Compound & Space group & System & measured & Functional & Remark & Result \\
\hline
NaZnTeH & R-3m & - & - & PET-OMat-S+D3(BJ) (machine-learned potential) & - & compression modulus 29 GPa \\
Li$_{3}$RhO$_{4}$ & Cmmm & (010) biaxial strain, ε = +1% & - & PBEsol+DMFT & - & largest paramagnetic-state d-shell local moment at long times 1.134 Bohr magnetons; max. instantaneous d moment 1.716 Bohr magnetons \\
MnIrCoSi & F$\bar{4}$3m & under 12 GPa pressure & - & r2SCAN & - & calculated band-gap energy 0.0 eV \\
Al$_{2}$TeS & C2/m & - & - & HSE06+D3(BJ) & - & formation energy -0.7 eV/atom \\
Pb$_{4}$CdS$_{5}$ & I4/m & - & - & HSE06 & - & cell volume per atom 25 Å^3/atom \\
Y3PdZn2 & P-3m1 & - & - & r2SCAN & - & formation energy -0.6 eV/atom \\
ZrNiCuSi$_{2}$ & I$\bar{4}$m2 & +2.4% [100] uniaxial strain & - & PBEsol & - & lowest optical phonon frequency at Γ (imaginary shown as negative) 154.4 cm^-1 \\
Mn3Co4Zn & R-3m & - & - & PBEsol & - & compression modulus 228 GPa \\
Cd2MgSeTe2 & P3m1 & - & - & EV93 & doubtful & one-third of the trace of the high-frequency dielectric tensor 6.279; n$_{∞}$ (orientational average) 2.506 \\
SbCrF$_{6}$ & R$\bar{3}$ & - & - & TM & doubtful: it includes the strain energy of another functional's geometry & formation energy -2.5 eV/atom \\
Ba$_{3}$Ca & Pmm2 & - & - & PBEsol & doubtful & λ$_{e}$-ph 0.328; mean free path of electrons at 300 K 3.656 nm \\
Sr$_{2}$AsCl & R$\bar{3}$m & - & - & LDA & - & cell volume per atom 29 Å^3/atom \\
VZn$_{3}$ & Pm$\bar{3}$m & - & volume 14.24 Å³/atom (diffraction) & SevenNet-0 (machine-learned potential) & - & cell volume per atom 14 Å^3/atom \\
Mg$_{2}$TiPb & C2/m & - & - & r2SCAN & - & density of states within about 0.4 eV of the Fermi energy 0.629 states/eV per atom \\
Cs2Li4BrCl5 & I-42m & - & - & PET-OMAD-S (machine-learned potential) & - & polycrystalline transverse sound velocity 1.815 km s⁻¹; θ$_{D}$ from the mean sound velocity 205.8 K \\
ZnRh$_{3}$ & I4/mmm & - & - & optPBE-vdW & - & formation energy -0.2 eV/atom \\
BaAuSi$_{3}$ & I4mm & - & - & optB88-vdW & - & cell volume per atom 21 Å^3/atom \\
Mg3Sb2O8 & R-3m & - & - & r2SCANh & - & cell volume per atom 12 Å^3/atom \\
HfZr2 & P6/mmm & - & - & rev-vdW-DF2 & - & lowest optical phonon frequency at Γ (imaginary shown as negative) 89.30 cm^-1 \\
zinc-blende InSb & F$\bar{4}$3m & - & volume 33.98 Å³/atom (diffraction) & r2SCAN & - & cell volume per atom 35 Å^3/atom \\
GaAlPAs & R3m & - & - & SCAN+rVV10 & - & cell volume per atom 21 Å^3/atom \\
BaSrZnGe & Amm2 & - & - & r2SCAN & - & formation energy -0.5 eV/atom \\
SrScInSnO$_{6}$ & R3 & - & - & PBEsol & - & compression modulus 144 GPa \\
NaGeAs & R3m & at the lattice parameters of NaGeP & - & HSEsol & - & calculated band-gap energy 1.0 eV \\